Task: estimate the DFT-PBE result for VTaSe5 (space group Pmn2_1, orthorhombic).
Answer: volume 35 Å³/atom

Q: What does DFT-PBE give for cubic perovskite TiBaO3?
A: The volume is 13 Å³/atom.
In the lab, it shows a volume of 12.86 Å³/atom (diffraction).

Q: What does PET-MAD-S 1.6 (machine-learned potential) give for Rh3Cu3Al2 (space group R-3m) (at 8 GPa)?
A: The volume is 13 Å³/atom.

Q: What does PET-OMAD-S (machine-learned potential) give for ordered Sc0.75Al0.25N (space group Cmmm, orthorhombic) (-0.8% biaxial strain parallel to (001))?
A: The volume is 10 Å³/atom.

Q: What does DFT-PBE give for Al3PAs2 (space group Imm2, orthorhombic) (at 1.5 GPa)?
A: The volume is 22 Å³/atom.

Q: What does DFT-PBE give for Sc2LaN3 (space group P-3m1, trigonal)?
A: The volume is 14 Å³/atom.

Task: estimate the DFT-r2SCAN result for ordered Sn0.25Si0.25Ge0.5 (space group Pmm2, orthorhombic).
Answer: volume 25 Å³/atom

Q: What does MACE-MPA-0 (machine-learned potential) give for NiGe (space group P63/mmc)?
A: The volume is 14 Å³/atom.
In the lab, NiGe (Pnma) shows a volume of 13.40 Å³/atom (diffraction).

Task: estimate the DFT-PBEsol result for RhCo (space group R-3m).
Answer: volume 12 Å³/atom

Task: estimate the EAM (force field) result for Ta2Mo2Co11Ni (space group Amm2) (-0.75% biaxial strain in the (001) plane).
Answer: volume 12 Å³/atom

Task: estimate the DFT-PBEsol result for SnInAu (space group Cm, monoclinic).
Answer: volume 25 Å³/atom

Q: What does DFT-PBEsol give for FeGeSi (space group Cmmm, orthorhombic) (-1% biaxial strain parallel to (001))?
A: The volume is 13 Å³/atom.